Calculated properties

Formula  Symmetry  Case  Theory  Result  lab value
As1 Ge1 Ni1 Zr1  P4/nmm  (100) slab, 3.7-Å-thick slab  DFT (PBEsol)  surface energy γ 1.52 J m-2  -
Ti4Cu2O  Fd-3m  Zr substituting for Ti (6-fold site), 1 in 16  MACE-MPA-0 (machine-learned potential)  ΔE_sub 0.52 eV  -
chromium diboride  P6_3/mmc  neutral Cr on the B site (CrB) (site 2 of 3), supercell of 48 atoms  DFT (PBEsol)  average DOS within approximately ±0.4 eV of the Fermi level 0.384 states/eV per atom  -
Ag2 Cu3 Pt1  R3m  (11-20) slab, 6.8-Å-thick slab  DFT (PBEsol)  average DOS within approximately ±0.2 eV of the Fermi level 0.406 states/eV per atom  -
Hf2 N6 Ti1 Zr3  C2/m  substitutional Ta impurity at the Hf site (TaHf), substituted fraction x = 1/6  HSE06 hybrid DFT  average DOS within approximately ±0.4 eV of the Fermi level 0.306 states/eV per atom  -
Ti2V2C3  C2/m  (001) surface, 14.8 Å film  HSE06 hybrid DFT  magnetic moment 0.16 Bohr magnetons per atom  -
zirconium(IV) selenide  R-3m  two-dimensional structure, layer count 4  HSE06+D3  calculated band gap 1.01 eV  ZrSe2 (P-3m1): band gap = 1.1 eV (film, doped, 1 layer, 300 K, ARPES)
Fe10 Si1  -  slab model of the (100) surface, ~10 Å thick  BLYP  average DOS within approximately ±0.2 eV of the Fermi level 0.995 states/eV per atom; spin polarization near the Fermi level -14.05 %; highest spin moment of any atom 2.771 Bohr magnetons  -